Simulation summary

Q: What does GLLB-SC give for Pb3ZnSTe2Se (space group Pm) (+2.4% uniaxial strain along [001], other dimensions held)?
A: The calculated lowest direct band-gap energy E_dir is 1.772 eV.

Task: estimate the PBEsol+D3(BJ) result for RbNaS (space group P4/nmm) (-0.5% uniaxial strain parallel to [001]).
Answer: calculated lowest direct band-gap energy E_dir 2.705 eV

Q: What does HSE06 hybrid DFT give for Hg3ZnSTe3 (space group R3m) (+2.4% (11-20) biaxial strain, out-of-plane dimension fixed)?
A: The calculated lowest direct band-gap energy E_dir is 0.371 eV, the energy relative to the unstrained structure is 10.94 meV/atom and the ⟨σ_∥⟩ (tension positive) is 2.214 GPa.

Q: What does HSE06+D3(BJ) give for Sb4Se3 (space group Pnma)?
A: The calculated lowest direct band-gap energy E_dir is 1.269 eV, the hole effective mass (harmonic mean over directions) is 0.241 mₑ, the polycrystalline shear modulus in the Voigt-Reuss-Hill approximation is 12.40 GPa, the polycrystalline Young's modulus (Hill) is 30.29 GPa and the Poisson's ratio ν_H in the Hill approximation is 0.222.

Task: estimate the TASK result for MgZnHg4Se4Te2 (space group Cm) (at 4 GPa).
Answer: calculated lowest direct band-gap energy E_dir 1.008 eV

Task: estimate the r2SCAN50 result for LiYRhP (space group F-43m).
Answer: calculated lowest direct band-gap energy E_dir 2.372 eV

Task: estimate the sX-LDA result for SrCdSSe (space group R3m).
Answer: calculated lowest direct band-gap energy E_dir 2.308 eV

Q: What does r2SCAN meta-GGA give for ordered Ga0.2In0.8As (space group Cm)?
A: The calculated lowest direct band-gap energy E_dir is 0.160 eV.
In experiments on Ga0.2In0.8As (alloy, F-43m), the band gap is 0.51 eV (film, 300 K, direct, epitaxial single crystal on (100) GaAs, n = 1e17 to 1e18 cm-3, electroreflectance).

Q: What does HSE06 hybrid DFT give for InAl2P2As (space group Cm)?
A: The calculated lowest direct band-gap energy E_dir is 2.386 eV.

Task: estimate the DFT (PBEsol) result for SrSnS2 (space group R-3m) (with the lattice vectors of SrPbS2).
Answer: calculated lowest direct band-gap energy E_dir 1.211 eV

Q: What does GW (G0W0 from r2SCAN) give for Au2SiS3 (space group Cc)?
A: The calculated lowest direct band-gap energy E_dir is 2.779 eV.

Q: What does DD-r2SCANH give for InGa4P2As3 (space group R3m) (pressurized to 4 GPa)?
A: The calculated lowest direct band-gap energy E_dir is 1.784 eV.

Q: What does DFT-LDA give for AlSeCl7 (space group P1) (pressurized to 2 GPa)?
A: The calculated lowest direct band-gap energy E_dir is 2.696 eV.

Q: What does AM05 give for BaTaBiO6 (space group P312)?
A: The calculated lowest direct band-gap energy E_dir is 1.177 eV.

Task: estimate the HSEsol result for MgZn5O6 (space group P-3m1) (pressurized to 6 GPa).
Answer: calculated lowest direct band-gap energy E_dir 3.291 eV

Q: What does MS-PBEl give for tin carbide (space group P42/mnm)?
A: The calculated lowest direct band-gap energy E_dir is 0.866 eV.

Task: estimate the TM result for Au3NbTe4 (space group P-43m) ((110) in-plane biaxial strain of -2%).
Answer: calculated lowest direct band-gap energy E_dir 1.210 eV

Task: estimate the mBJ result for H4NF (space group P63mc) (at 12 GPa).
Answer: calculated lowest direct band-gap energy E_dir 11.43 eV

Q: What does HSEsol give for ordered MgS0.5Se0.5 (space group I-42d)?
A: The calculated lowest direct band-gap energy E_dir is 3.821 eV.

Q: What does rev-vdW-DF2 give for ordered BaS0.2Se0.8 (space group Immm)?
A: The calculated lowest direct band-gap energy E_dir is 1.967 eV.

Task: estimate the DD-RSH-CAM result for ordered Cd0.2Zn0.8Te (space group P3m1) ((0001) in-plane biaxial strain of -2%).
Answer: calculated lowest direct band-gap energy E_dir 2.092 eV

Q: What does r2SCAN+D3(BJ) give for TlSiS3 (space group P-31m)?
A: The calculated lowest direct band-gap energy E_dir is 1.163 eV.

Task: estimate the HSE06 hybrid DFT result for low cristobalite (silica) ((100) in-plane biaxial strain of +1%).
Answer: calculated lowest direct band-gap energy E_dir 7.375 eV
In the lab, unstrained SiO2 (P42/mnm) shows an optical gap of 8.75 eV (single crystal, 290 K, optical absorption threshold).

Q: What does HSE06 hybrid DFT give for HgSiAsH (space group P3m1) (with the lattice vectors of HgSiPH)?
A: The calculated lowest direct band-gap energy E_dir is 2.031 eV.

Q: What does AM05 give for YZnPO (space group P4/nmm)?
A: The calculated lowest direct band-gap energy E_dir is 1.352 eV.

Q: What does DD-r2SCANH+SOC give for Li2Tl2STe3 (space group C2) (-0.5% biaxial strain in the (001) plane)?
A: The calculated lowest direct band-gap energy E_dir is 1.385 eV.

Task: estimate the GLLB-SC result for cesium niobate (space group R3m).
Answer: calculated lowest direct band-gap energy E_dir 5.739 eV

Q: What does WC give for rock-salt AgCl (space group Fm-3m)?
A: The calculated lowest direct band-gap energy E_dir is 3.035 eV.
In the lab, it shows a smallest direct gap of 5.15 eV.

Task: estimate the HSE06 hybrid DFT result for ordered Ge0.25Sn0.75O (space group Amm2).
Answer: calculated lowest direct band-gap energy E_dir 2.352 eV

Q: What does DD-RSH-CAM give for Zn6S5Te (space group Cm)?
A: The calculated lowest direct band-gap energy E_dir is 2.241 eV.

Task: estimate the DFT (PBEsol) result for Pb4Sn2SeTe5 (space group P3m1).
Answer: calculated lowest direct band-gap energy E_dir 0.285 eV

Q: What does DFT (PBEsol) give for CaAlGeH (space group P3m1)?
A: The calculated lowest direct band-gap energy E_dir is 1.330 eV.